At the HSE06 level, ZnGeO3 ilmenite shows a calculated Eg^dir of 4.61 eV and a bandgap calculated with spin–orbit coupling (SOC) of 4.42 eV.
At the HSE06 level, tetragonal BaAg2SiTe4 (I-42m) shows a calculated Eg^dir of 0.61 eV and a bandgap calculated with spin–orbit coupling (SOC) of 0.64 eV.
According to HSE06, tetragonal AgAlGeTe4 (I-4) has a calculated Eg^dir of 1.73 eV.
At the HSE06 level, tetragonal SrCaCl2F2 (P4/nmm) shows a calculated Eg^dir of 6.92 eV.
According to HSE06, orthorhombic CaAl2Se2S2 (Cccm) has a calculated Eg^dir of 4.44 eV and a bandgap calculated with spin–orbit coupling (SOC) of 4.29 eV.
According to r2SCAN, orthorhombic BaCuTe2O7 (Ama2) has a calculated Eg^dir of 1.77 eV and a bandgap calculated with spin–orbit coupling (SOC) of 1.67 eV.
At the HSE06 level, orthorhombic LiAlO2 (lithium aluminum oxide) (Pna2_1) shows a calculated Eg^dir of 7.10 eV.
At the HSE06 level, monoclinic OsAsTe (P2_1/c) shows a calculated Eg^dir of 1.62 eV.
According to HSE06, orthorhombic RbLiO (rubidium lithium oxide) (Pnma) has a calculated Eg^dir of 3.90 eV.
At the HSE06 level, Y6MoO12 (R-3) shows a calculated Eg^dir of 3.72 eV.
At the HSE06 level, tetragonal Ca2PbSnTe4 (calcium lead tin telluride) (I-4m2) shows a calculated Eg^dir of 1.35 eV, a volumetric mass density of 5.74 g/cc and an energy above the lowest-energy combination of other phases of 16 meV atom⁻¹.
According to HSE06, orthorhombic GdAlO3 has a calculated Eg^dir of 6.83 eV. When it is measured, the optical gap is 7.08 eV (host exciton energy).
At the HSE06 level, Ca2Ta2O7 (Fd-3m) shows a calculated Eg^dir of 3.79 eV and a bandgap calculated with spin–orbit coupling (SOC) of 3.75 eV.
At the HSE06 level, pyrite-type MgTe2 shows a calculated Eg^dir of 1.89 eV.
At the HSE06 level, tetragonal Y2O2Te (I4/mmm) shows a calculated Eg^dir of 3.06 eV.
According to HSE06, half-Heusler LiCdSb has a calculated Eg^dir of 0.98 eV.
According to HSE06, PtSe (P42/mmc) has a calculated Eg^dir of 1.26 eV.
According to HSE06, Cs2NaVO4 (P21/m) has a calculated Eg^dir of 5.67 eV and a bandgap calculated with spin–orbit coupling (SOC) of 5.58 eV.
According to HSE06, orthorhombic LiCaSb (lithium calcium antimonide) (Pnma) has a calculated Eg^dir of 1.22 eV and a bandgap calculated with spin–orbit coupling (SOC) of 1.06 eV.
At the HSE06 level, triclinic CaRuO4 (calcium ruthenium oxide) (P-1) shows a calculated Eg^dir of 2.34 eV, a volumetric mass density of 4.37 g/cc and an energy above the lowest-energy combination of other phases of 50 meV atom⁻¹.
According to HSE06, orthorhombic SrCa(CO3)2 (Pmc2_1) has a calculated Eg^dir of 6.89 eV.
According to HSE06, orthorhombic Sc(CH3PO3)F·H2O (P2_12_12_1) has a calculated Eg^dir of 6.99 eV.
According to HSE06, chalcopyrite ZnSiAs2 (I-42d) has a calculated Eg^dir of 1.77 eV and a bandgap calculated with spin–orbit coupling (SOC) of 1.70 eV. In experiments on it, the smallest direct gap is 2.12 eV (300 K, reflectance spectra) and the band gap is 1.7 eV (chalcopyrite, 300 K, direct).
At the HSE06 level, BaSe3 (P-421m) shows a calculated Eg^dir of 1.99 eV and a bandgap calculated with spin–orbit coupling (SOC) of 1.84 eV. Experiment gives it a smallest direct gap of 1.7 eV (powder, optical absorption edge) and a band gap of 1.6 eV (powder, optical absorption edge).
At the HSE06 level, SrMgO2 (Pnma) shows a calculated Eg^dir of 5.25 eV and a bandgap calculated with spin–orbit coupling (SOC) of 5.24 eV.
At the r2SCAN level, monoclinic Ga2Si2O7 (P2_1/c) shows a calculated Eg^dir of 4.66 eV.
At the HSE06 level, CsAlS2 (I4/mcm) shows a calculated Eg^dir of 4.48 eV.
At the HSE06 level, triclinic AlSbO4·H2O (P-1) shows a calculated Eg^dir of 4.08 eV.
According to HSE06+D3, orthorhombic Cd2ZnSe3 (cadmium zinc selenide) (Imm2) has a calculated Eg^dir of 1.78 eV, a bandgap calculated with spin–orbit coupling (SOC) of 1.66 eV, a volumetric mass density of 5.67 g/cc and an energy above the lowest-energy combination of other phases of 7 meV atom⁻¹. As measured, Cd2ZnSe3 (alloy, P63mc) has a band gap of 1.99 eV (295 K, photoluminescence).
At the HSE06 level, orthorhombic PtCrO4 (platinum chromium oxide) (Cmmm) shows a calculated Eg^dir of 0.76 eV, a volumetric mass density of 8.62 g/cc and an energy above the lowest-energy combination of other phases of 33 meV atom⁻¹.
According to HSE06, trigonal MgBe2P2 (magnesium beryllium phosphide) (P-3m1) has a calculated Eg^dir of 3.51 eV.
At the HSE06 level, trigonal AlSiSe3 (P-31m) shows a calculated Eg^dir of 2.98 eV.